Calculated properties

With evGW@r2SCAN, we obtain for Rh-site Ir (Ir_Rh) in CdRh2O4 in #141 (substituted fraction x = 1/8) a computed widest DOS gap near the Fermi level E_F of 1.768 eV and a computed highest occupied to lowest unoccupied eigenvalue gap of 1.768 eV. With r2SCAN meta-GGA, we obtain for Pb7S2Se2Te3 in P-1 a computed widest DOS gap near the Fermi level E_F of 0.731 eV and a computed highest occupied to lowest unoccupied eigenvalue gap of 0.731 eV. With evGW0@r2SCAN, we obtain for wurtz-stannite AgCd2GaS4 a computed widest DOS gap near the Fermi level E_F of 2.133 eV and a computed highest occupied to lowest unoccupied eigenvalue gap of 2.133 eV. As measured, it has an optical gap of 2.15 eV (orthorhombic, 300 K). With HSE06 hybrid DFT, we obtain for MoO2 (molybdenum(IV) oxide) in #225 a computed widest DOS gap near the Fermi level E_F of 2.587 eV, a computed highest occupied to lowest unoccupied eigenvalue gap of 2.587 eV and a maximum local spin moment of 1.474 μB. Calculations on Ca substituting for Y in RbYO2 in R-3m (1 in 7) with r2SCAN meta-GGA yield a computed widest DOS gap near the Fermi level E_F of 4.202 eV and a computed highest occupied to lowest unoccupied eigenvalue gap of 0.000 eV. With r2SCAN+D3(BJ)-ATM, we obtain for Lu-site Bi (Bi_Lu) in scheelite-type lutetium vanadate in #88 (substituted fraction x = 1/8) a computed widest DOS gap near the Fermi level E_F of 2.587 eV and a computed highest occupied to lowest unoccupied eigenvalue gap of 2.587 eV. As measured, undoped LuVO4 (I41/amd) has a band gap of 3.8 eV (single crystal). Calculations on Se-site Te (Te_Se) (4-fold site) in Sn2HgSe3 in #15 (substituted fraction x = 1/12) with HSE06 hybrid DFT yield a computed widest DOS gap near the Fermi level E_F of 0.752 eV and a computed highest occupied to lowest unoccupied eigenvalue gap of 0.752 eV. Calculations on In3TeSeS in #156 with HSEsol yield a computed widest DOS gap near the Fermi level E_F of 0.848 eV and a computed highest occupied to lowest unoccupied eigenvalue gap of 0.848 eV. With HSE06 hybrid DFT, we obtain for Al3B2As5 in I-4m2 a computed widest DOS gap near the Fermi level E_F of 1.279 eV and a computed highest occupied to lowest unoccupied eigenvalue gap of 1.279 eV. Calculations on delafossite silver indium oxide with N12-SX yield a computed widest DOS gap near the Fermi level E_F of 1.676 eV and a computed highest occupied to lowest unoccupied eigenvalue gap of 1.676 eV. Measurements on it find a band gap of 1.9 eV (α, delafossite). Calculations on Al-site Pb (Pb_Al) in LiCd2AlSe4 in #82 (substituted fraction x = 1/5) with DD-r2SCANH (remark: doubtful) yield a computed widest DOS gap near the Fermi level E_F of 1.055 eV. Calculations on Zr2TiSn2Se10 in P3m1 with HSE06+D3(BJ) yield a computed widest DOS gap near the Fermi level E_F of 0.776 eV and a computed highest occupied to lowest unoccupied eigenvalue gap of 0.776 eV. With DFT (PBEsol), we obtain for neutral interstitial Hf (Hf_i) in MgY2HfO6 in #146 (40-atom supercell) a computed widest DOS gap near the Fermi level E_F of 3.441 eV and a computed highest occupied to lowest unoccupied eigenvalue gap of 0.345 eV. Calculations on In4Al4PAs7 in #160 with HSE06 hybrid DFT yield a computed widest DOS gap near the Fermi level E_F of 1.307 eV and a computed highest occupied to lowest unoccupied eigenvalue gap of 1.307 eV. Calculations on TiTa3O6 in #148 with DD-PBE0 yield a computed widest DOS gap near the Fermi level E_F of 1.094 eV and a computed highest occupied to lowest unoccupied eigenvalue gap of 1.094 eV. Calculations on V substituting for Bi in Bi4Si3O12 in I-43d (1 in 8) with r2SCAN+D3(BJ)-ATM (remark: doubtful: the run may have ended in a false, metastable or unconverged electronic or spin state) yield a computed widest DOS gap near the Fermi level E_F of 2.352 eV and a computed highest occupied to lowest unoccupied eigenvalue gap of 0.000 eV. Experimentally, undoped Bi4Si3O12 (I-43d) has an optical gap of 4.35 eV (single crystal, transmission cut-off wavelength). Calculations on ScGa2AlO6 in C2/c with DFT (PBEsol) yield a computed widest DOS gap near the Fermi level E_F of 3.114 eV and a computed highest occupied to lowest unoccupied eigenvalue gap of 3.114 eV. Calculations on LiThNSe in #166 with r2SCAN meta-GGA yield a computed widest DOS gap near the Fermi level E_F of 2.069 eV and a computed highest occupied to lowest unoccupied eigenvalue gap of 2.069 eV. Calculations on a neutral Se-on-Te antisite defect (Se_Te) (site 4 of 6) in WMo3Se2Te6 in #8 (24-atom supercell) with CAM-B3LYP+SOC (remark: doubtful: the k-mesh, or the interpolation on it, may be too coarse) yield a computed widest DOS gap near the Fermi level E_F of 1.963 eV and a computed highest occupied to lowest unoccupied eigenvalue gap of 1.963 eV. With evGW@r2SCAN, we obtain for O-site S (S_O) in scheelite-type calcium molybdenum oxide (substituted fraction x = 1/16) a computed widest DOS gap near the Fermi level E_F of 5.064 eV and a computed highest occupied to lowest unoccupied eigenvalue gap of 5.064 eV. Measurements on undoped CaMoO4 (I41/a) find a band gap of 4.76 eV (single crystal, optical absorption edge). Calculations on Ti-site vanadium in macedonite (lead titanium oxide) (doped with 8.33% vanadium) with HSE06 hybrid DFT yield a computed widest DOS gap near the Fermi level E_F of 3.229 eV, a computed highest occupied to lowest unoccupied eigenvalue gap of 3.229 eV and a net magnetic moment of the simulation cell (spin only) of 1 μB. Calculations on substitutional potassium on the rubidium site (8-fold site) in CdCl₆Rb₄ in R-3c (1 in every 16 substituted) with DFT (PBEsol) yield a computed widest DOS gap near the Fermi level E_F of 4.007 eV and a computed highest occupied to lowest unoccupied eigenvalue gap of 4.007 eV. With HISS, we obtain for Ba7Tl12Zn2S14 in #1 (close dopant pair) a computed widest DOS gap near the Fermi level E_F of 2.269 eV and a computed highest occupied to lowest unoccupied eigenvalue gap of 2.269 eV. Calculations on a neutral vacancy on the O sublattice (V_O) (next to 1 Si and 2 Ti) in ZrTi2SiO8 in #65 (48-atom supercell) with r2SCAN0 yield a computed widest DOS gap near the Fermi level E_F of 1.823 eV, a computed highest occupied to lowest unoccupied eigenvalue gap of 0.024 eV, a net magnetic moment of the simulation cell (spin only) of 2 μB and a maximum local spin moment of 0.377 μB.